[PET-MAD-S 1.6 (machine-learned potential)] Ti2Ru3AgAl2 in I-4m2 (remark: without LO-TO splitting): top optical phonon = 359 cm-1
[r²SCAN] NaSr2AcTe2Se2 in P2/m, +1% uniaxial strain along [010] (remark: without LO-TO splitting): top optical phonon = 172 cm-1
[LDA] ZnGaAl in F-43m (remark: without LO-TO splitting): top optical phonon = 237 cm-1
[PET-OMat-S (machine-learned potential)] CaRh2GaGe in I4mm (remark: without LO-TO splitting): top optical phonon = 256 cm-1
[PBEsol] SiC in P3m1, (11-20) plane strained biaxially by +1.5% (remark: without LO-TO splitting): top optical phonon = 891 cm-1; vs experiment: unstrained SiC (3-layer polytype, F-43m): highest zone-centre phonon 795 cm⁻¹ (Raman)
[PET-OMAD-S (machine-learned potential)] Pd4Se in P-421c, +3.6% uniaxial strain along [001], other dimensions held (remark: without LO-TO splitting): top optical phonon = 217 cm-1
[PBEsol] HfNbC2 in P-6m2 (remark: doubtful: two programs disagree under PBEsol; without LO-TO splitting): top optical phonon = 680 cm-1
[r²SCAN] Zr3NiO in Cmcm, (010) plane strained biaxially by +0.75% (remark: without LO-TO splitting): top optical phonon = 415 cm-1
[PET-OMat-S (machine-learned potential)] ε-TaN in P-62m, (0001) plane strained biaxially by -0.8% (remark: without LO-TO splitting): top optical phonon = 685 cm-1
[AM05+U] Cs2SrMgBr6 in Fm-3m (remark: without LO-TO splitting): top optical phonon = 215 cm-1
[PBEsol] ScAlCO in P63mc (remark: without LO-TO splitting): top optical phonon = 806 cm-1
[PBEsol] Ba4SbICl4 in Cm, +1.5% axial strain in the [010] direction (remark: without LO-TO splitting): top optical phonon = 186 cm-1
[MACE-MPA-0 (machine-learned potential)] SrMgS2O8 in R-3 (remark: without LO-TO splitting): top optical phonon = 1110 cm-1
[r2SCAN+D3(BJ)-ATM] K2AlInTe4 in I-42m (remark: without LO-TO splitting): top optical phonon = 306 cm-1
[PET-OMAD-S (machine-learned potential)] Os2B3 in P63/mmc (remark: without LO-TO splitting): top optical phonon = 739 cm-1
[r²SCAN] Cr7Ge in Pm-3 (remark: without LO-TO splitting): top optical phonon = 327 cm-1
[PET-OMat-S (machine-learned potential)] Hf2MnAu in P4/mmm (remark: without LO-TO splitting): top optical phonon = 210 cm-1
[r2SCAN+rVV10] MoVSe4 in P-6m2 (remark: without LO-TO splitting): top optical phonon = 359 cm-1
[HSE06] BaAu2PbTe4 in I222 (remark: without LO-TO splitting): top optical phonon = 183 cm-1
[HSE06+D3(BJ)] Hf3Zr2S6Se4 in P3m1, at p = 1 GPa (remark: without LO-TO splitting): top optical phonon = 367 cm-1
[PBEsol] Li2TiTeO6 in Fm-3m (remark: without LO-TO splitting): top optical phonon = 921 cm-1
[PET-MAD-S 1.6 (machine-learned potential)] PbMg3SeTe3 in P3m1, in the HgMg3SeTe3 lattice (remark: without LO-TO splitting): top optical phonon = 314 cm-1
[GFN1-xTB (tight binding)] fluorite-type NiSi2, under biaxial strain of +2% in the (001) plane, other dimensions fixed (remark: without LO-TO splitting): top optical phonon = 169 cm-1
[r²SCAN] Sr2AgAs in Fm-3m (remark: without LO-TO splitting): top optical phonon = 124 cm-1
[PBEsol] Mg2SiTe4 in I-42m (remark: without LO-TO splitting): top optical phonon = 366 cm-1
[r²SCAN] B20 MnSi in P213, +0.75% biaxial strain in the (001) plane (remark: without LO-TO splitting): top optical phonon = 440 cm-1; vs experiment: unstrained MnSi (P213): highest zone-centre phonon 452 cm⁻¹ (single crystal, 17 K, Raman scattering)
[HSE12s] YFe2P2 in I4/mmm (remark: without LO-TO splitting): top optical phonon = 426 cm-1
[r²SCAN] YNiAuZn in R3m, in the YNiCuZn lattice (remark: without LO-TO splitting): top optical phonon = 257 cm-1
[PBEsol] LiTlCl2 in Cmcm, in the LiTlBr2 lattice (remark: without LO-TO splitting): top optical phonon = 309 cm-1
[PET-MAD-S 1.6 (machine-learned potential)] Ga5N4As in R3m (remark: without LO-TO splitting): top optical phonon = 686 cm-1
[PET-OMat-S (machine-learned potential)] Ti2BN in Cmcm, [100]–[010] shear strain: +1.5% (remark: without LO-TO splitting): top optical phonon = 820 cm-1
[r²SCAN] Y2CuIn in Fm-3m (remark: without LO-TO splitting): top optical phonon = 153 cm-1